Calculated properties

Compound; Symmetry; Theory; Result; experiment
orthorhombic cesium molybdenyl iodate; Pna2_1, orthorhombic; r²SCAN; "Mo quadrupolar coupling constant C_Q (absolute value) 5.04 MHz; Mo NQR frequency ν_NQR (highest line) 1.48 MHz; V_zz at the I nucleus -53.9 ×10²¹ V/m²; asymmetry parameter η of the I EFG tensor 0.00; I quadrupolar coupling constant C_Q (absolute value) 896 MHz; I NQR frequency ν_NQR (highest line) 269 MHz"; -
Mg2SiO4; I-42d; r²SCAN; "V_zz at the Mg nucleus -1.74 ×10²¹ V/m²; asymmetry parameter η of the Mg EFG tensor 0.31; Mg quadrupolar coupling constant C_Q (absolute value) 8.36 MHz; Mg NQR frequency ν_NQR (highest line) 2.46 MHz; V_zz at the Si nucleus 1.05 ×10²¹ V/m²; asymmetry parameter η of the Si EFG tensor 0.00"; Mg2SiO4 (Pnma): quadrupole coupling 4.996 MHz (for Mg, for ²⁵Mg, the larger of two sites' couplings, by nuclear magnetic resonance, on a single crystal)
tetragonal Fr3PoF8; I-42m, tetragonal; r²SCAN; V/N 21.6 Å^3/atom; -
tetragonal Ta-Au compound Ta3Au2; I4/mmm, tetragonal; r²SCAN; "minimum Ta–Au interatomic distance 2.82 Å; shortest Ta–Ta distance 2.86 Å"; -
Rb2TcI4Cl2; C2/m; r2SCAN+rVV10; "m*_h,b 0.53 m_0; c-axis hole effective mass 0.67 m_0; hole effective mass perpendicular to the bc plane 9.4 m_0"; -
rhombohedral barium beryllium uranium oxide (Ba2Be2UO6); R-3m, rhombohedral; r2SCAN+U; "absolute difference between majority- and minority-spin VBM energies 2.69 eV; opposite-spin conduction band edge above the CBM 0.30 eV"; -
cubic Ir-Ga compound Ir3Ga7; Im-3m, cubic; r²SCAN; V/N 16.9 Å^3/atom; -
orthorhombic Cr-Fe-Ga compound CrFe4Ga; Imma, orthorhombic; r²SCAN; total magnetic moment per atom 1.25 Bohr magnetons per atom; -
tetragonal AgTe2Se3; I4/mmm, tetragonal; r2SCAN+rVV10; electronic density of states N(E_F) with SO coupling 0.45 per eV per atom; -
Mg4AuGa3; P4/mmm; r²SCAN; "wavelength of the dip in R(λ) 440 nm; reflectance at the dip 58 %"; -
YGaO3; P63/mmc; r²SCAN; "in-plane (ab) electron effective mass 0.36 m_0; c-axis electron effective mass 0.43 m_0"; -
monoclinic Li2PbGeSe4; Cm, monoclinic; r²SCAN; energy offset between the first and second valence bands 0.19 eV; -
monoclinic Cs(NH3)OH; P2_1/c, monoclinic; r2SCAN+rVV10; bulk modulus 25 GPa; -
orthorhombic yttrium copper silicide (Y2Cu3Si); Fmmm, orthorhombic; r²SCAN; "energy width ΔE of the hyperbolic window 0.00 eV; mean imaginary part of the interband dielectric function from 800 to 2500 nm 42"; -
monoclinic cadmium metavanadate; C2/m, monoclinic; r²SCAN; "shear modulus 28.9 GPa; E-modulus 69.5 GPa; Poisson's ratio ν 0.20; theoretical density 4.20 g cm⁻³; K 21.9 GPa; universal anisotropy index A^U 4.9"; density 4280 kg/m³
orthorhombic ditantalum pentoxide; Pmma, orthorhombic; r²SCAN; "m*_DOS (electrons) 0.86 m_0; N_c at 300 K 2e+19 cm^-3; energy separation between the two lowest conduction bands 0.43 eV; hole effective mass 1.9 m_0; density-of-states mass m_d* for holes 2.0 m_0; effective density of states for holes at T = 300 K 7.3e+19 cm^-3"; -